Computed values

At the DFT-r2SCAN level, HgCdMg4Se6 (space group P1) (remark: doubtful) shows a harmonic mean of the directional hole effective masses of 0.465 m_0.
At the PET-OMat-S (machine-learned potential) level, AgCu2GaSe4 (space group I-42m) shows a lowest optical phonon frequency at Γ (imaginary shown as negative) of 53.87 1/cm.
At the PET-MAD-S 1.6 (machine-learned potential) level, In6BAsP2Sb4 (space group Cm) (remark: without LO-TO splitting) shows a maximum zone-center phonon frequency (no LO-TO splitting) of 609 1/cm.
At the DFT-PBEsol level, hafnium lead carbide MAX phase shows a D(E) averaged from about 0.2 eV below to about 0.2 eV above EF of 0.387 states/eV per atom.
At the DFT-HSE06 level, Li3POSe3 (space group Cm) shows a calculated band-gap energy of 3.20 eV.
According to DFT-PBEsol, Mn2Pt3Co4 (space group C2/m) ((001) biaxial strain, ε = -2.4%) has a lattice parameter along the a axis of 10.78 Å, a lattice parameter b of 3.560 Å, a lattice parameter c of 6.025 Å, a mass density of 14.02 g cm⁻³, an average nearest-neighbor distance ⟨dNN⟩ of 2.476 Å and a shortest bond length from Pt to its first coordination sphere of 2.544 Å.
At the DFT-PBEsol level, CaHOBr (space group P63mc) shows a harmonic mean of the directional hole effective masses of 0.962 m_0, a VRH shear modulus G of 19.84 GPa, a VRH-averaged elastic modulus E of 51.70 GPa, a C11 of 81.05 GPa and a C12 of 34.93 GPa.
At the r2SCAN+rVV10 level, Mo2SSe2Te (space group P3m1) shows an atomic volume of 21.1 Å^3/atom.
At the SevenNet-0 (machine-learned potential) level, Rb2NbBr2I4 (space group C2/m) (+1.5% uniaxial strain along [100]) shows an energy relative to the unstrained structure of 0.184 meV/atom and a tension-positive uniaxial stress of 0.092 GPa.
According to N12, CuSrSe2 (space group Cmcm) has a D(E) averaged from about 0.2 eV below to about 0.2 eV above EF of 0.153 states/eV per atom.
At the BEEF-vdW level, CuEuAs (space group P4/nmm) shows a total magnetic moment per atom of 2.34 μ_B/atom. As measured, CuEuAs (hexagonal BeZrSi-type, P63/mmc) has a saturation moment per atom of 2.347 μB (single crystal, in a saturating field, 2 K, magnetometry).
At the DFT-r2SCAN level, HgAgCa2As2 (space group P-6m2) (keeping the Ca2AgAuAs2 lattice) shows a D(E) averaged from about 0.2 eV below to about 0.2 eV above EF of 0.485 states/eV per atom.